First-principles data

At the DFT (PBE) level, LiFePO4 (space group Pnma) (remark: not the ground state) shows a volume of 10.6 Å³ per atom. In experiments on it, the volume is 10.40 Å³/atom (293 K, diffraction).
At the MACE-MPA-0 (machine-learned potential) level, GeScSbSe₄ (space group I-4m2, no. 119) shows a volume of 25.3 Å³ per atom.
According to PET-OMat-S (machine-learned potential), Co₈GeN (space group P-42m, no. 111) has a volume of 12.1 Å³ per atom.
At the EAM (force field) level, Pt5AgCu3Al3 (space group P2/m) (-2% biaxial strain in the (100) plane) (remark: doubtful: it relaxed to a cell whose proportions differ from the given one's by over 8%) shows a volume of 13.9 Å³ per atom.
At the DFT (PBEsol) level, δ′-NbN (space group P63/mmc) (+1.6% biaxial strain in the (0001) plane) shows a volume of 10.7 Å³ per atom. In the lab, unstrained NbN (P63/mmc) shows a volume of 10.55 Å³/atom (diffraction).
At the DFT (PBEsol) level, ScInN2 (space group P4/mmm) (-1% uniaxial strain along [001]) shows a volume of 12.0 Å³ per atom.
At the DFT (PBEsol) level, HgBa₂MnO₄ (space group P4/mmm, no. 123) shows a volume of 18.0 Å³ per atom.
At the GFN1-xTB (tight binding) level, hcp Ti shows a volume of 18.2 Å³ per atom. As measured, it has a volume of 17.64 Å³/atom (diffraction).
At the DFT (PBEsol) level, TaZr2NbO8 (space group P-4m2) (at 7.5 GPa) shows a volume of 10.3 Å³ per atom.
At the MACE-MPA-0 (machine-learned potential) level, Li3Ag (space group Fm-3m) shows a volume of 17.2 Å³ per atom.
At the rigid-ion Morse (force field) level, SiO2 (space group I4/mmm) (at 12 GPa) shows a volume of 16.1 Å³ per atom. Measurements on SiO2 (P3221) at ambient pressure find a volume of 12.56 Å³/atom (diffraction).
At the SevenNet-l3i5 (machine-learned potential) level, alpha-TeO₂ (space group P4₁2₁2, no. 92) shows a volume of 15.7 Å³ per atom. In experiments on it, the volume is 14.66 Å³/atom (diffraction).
At the DFT (PBE) level, WRu₂Al (space group P4/mmm, no. 123) shows a volume of 14.2 Å³ per atom.
According to DFT (LDA), Ga₃AsSb₂ (space group Imm2, no. 44) has a volume of 26.2 Å³ per atom.
At the DFT (r2SCAN) level, PtCu₆ (space group R-3m, no. 166) shows a volume of 12.3 Å³ per atom.
At the DFT (PBEsol) level, Zr3Ge3N8 (space group R3) (-2% biaxial strain in the (0001) plane) shows a volume of 12.1 Å³ per atom.